DFT results

Experiment gives unstrained As2Se3 (P21/c) a volume of 25.93 Å³/atom (diffraction). Calculations on arsenic triselenide [P-3m1] (+1.6% biaxial strain in the (0001) plane) with rev-vdW-DF2 yield a volume of 24.6 Å^3/atom.

Calculations on LaAgO3 [Ama2] with PBEsol yield a volume of 14.7 Å^3/atom.

As measured, TiO2 (C2/m) has a highest zone-centre phonon of 857 cm⁻¹ (nanostructure, Raman spectroscopy). With PBEsol, we obtain for TiO2(B) [C2/m] (+0.5% uniaxial strain along [001]) (remark: without LO-TO splitting) a highest optical phonon frequency at Γ of 832 cm-1.

Calculations on Pd4AuSn [C2/m] (+0.75% uniaxial strain along [001]) with PBEsol yield a softest optical mode frequency at q = 0 (negative if unstable) of 98.35 cm-1.

With PBEsol, we obtain for ZrCoPtZn [F-43m] an elastic stiffness constant C12 of 163.6 GPa, an elastic stiffness constant C44 of 74.44 GPa, a largest single-site spin moment (m_max) of 0.965 μB, a Poisson's ratio ν_H in the Hill approximation of 0.385, a longitudinal wave velocity of the polycrystalline aggregate of 4.542 km/s and a speed of sound (shear waves, polycrystal) of 1.967 km/s.

Calculations on NaGeSb [P63mc] (-1% biaxial strain in the (0001) plane) with r2SCAN yield an energy relative to the unstrained structure of 1.569 meV/atom and an average in-plane stress (σ_xx + σ_yy)/2 (tensile > 0) of -0.912 GPa.

With rev-vdW-DF2, we obtain for Na2InSbI6 [R3] (remark: doubtful: it includes the strain energy of another functional's geometry) a formation energy per atom of -0.99 eV atom⁻¹.

Calculations on HfTiNi6 [P-6m2] with HSE06 (remark: without LO-TO splitting) yield a highest optical phonon frequency at Γ of 278 cm-1.

With r2SCAN, we obtain for Mg2CdZnO4 [P-4m2] (+3% biaxial strain in the (001) plane) a unit-cell edge length a of 3.407 Å, a c of 8.925 Å, a theoretical density of 4.654 g/cc, a mean NN distance of 2.011 Å, a minimum first-shell distance around Zn of 1.995 Å and a longest Zn bond length in the first coordination shell of 1.995 Å.

Calculations on AlBP2 [R3m] with r2SCAN yield a unit-cell edge length a of 3.526 Å, a c of 17.83 Å, a theoretical density of 2.589 g/cc, a mean NN distance of 2.083 Å, a minimum first-shell distance around B of 1.972 Å and a longest B bond length in the first coordination shell of 2.127 Å.

Calculations on cesium cyanide [Pmmn] with MACE-MPA-0 (machine-learned potential) yield a volume of 31.4 Å^3/atom.

With HSE06, we obtain for CaLaAuZn [F-43m] a bulk modulus B of 52 GPa.

With HSE06, we obtain for YSc2Ga2N5 [R-3m] a theoretical electronic band gap of 2.03 eV.

With HSEsol, we obtain for Ca2ZnNi2 [Immm] a volume of 18.6 Å^3/atom.

With r²SCAN+SOC, we obtain for K2CdGeTe4 [I-4] a theoretical lowest direct bandgap of 1.510 eV.

Calculations on IrPdCuAl [F-43m] (+1% uniaxial strain along [110], other dimensions held) with r2SCAN (remark: without LO-TO splitting) yield a highest optical phonon frequency at Γ of 297 cm-1.